{"formula": "ordered In0.25Al0.75N", "sg": "Cm, monoclinic", "case": "uniaxially strained by +3% along [010]", "xc": "r2SCAN", "mean electron mass [m_e]": 0.25}
{"formula": "wurtzite AlAs", "sg": "P63mc, hexagonal", "xc": "rSCAN", "volume [Å³/atom]": 22.9, "experiment": "AlAs (F-43m): volume 22.67 Å³/atom (diffraction)"}
{"formula": "zinc-blende ZnS", "sg": "F-43m", "case": "at 4 GPa", "xc": "PBE", "lattice constant a [Å]": 5.353, "density [g/cm³]": 4.220, "mean distance to the nearest neighbour [Å]": 2.318, "shortest distance from S to its first shell of neighbours [Å]": 2.318, "longest distance from S to its first shell of neighbours [Å]": 2.318, "change in volume [%]": -4.980, "experiment": "ZnS (cubic, F-43m) at ambient pressure: a = 5.41 Å (300 K); ZnS (sphalerite, F-43m) at ambient pressure: density 4 g/cm³ (298 K)"}
{"formula": "MnFe3Pt2Pd2", "sg": "Pmmm, orthorhombic", "case": "uniaxially strained by -1.2% along [100]", "xc": "PBEsol", "volume [Å³/atom]": 13.5}
{"formula": "Cd3STe2", "sg": "Cm", "xc": "r2SCAN", "hole mass (harmonic mean over directions) [m_e]": 0.229}
{"formula": "TiPb2S6", "sg": "P-3m1, trigonal", "case": "biaxially strained by +1.5% in the (0001) plane, cell otherwise fixed", "xc": "PBE0", "remark": "doubtful: the step to a band edge, which was taken from another method's bands, may not hold here", "calculated band gap [eV]": 1.31}
{"formula": "NaBiO2", "sg": "C2/m", "xc": "LDA", "calculated band gap [eV]": 1.43}
{"formula": "ordered Na1.5Li1.5As", "sg": "P3m1, trigonal", "xc": "PBE", "hole mass (harmonic mean over directions) [m_e]": 0.294, "shear modulus (Hill average) [GPa]": 8.03, "Young's modulus (Hill average) [GPa]": 21.90, "elastic constant C11 [GPa]": 41.22, "elastic constant C12 [GPa]": 32.67}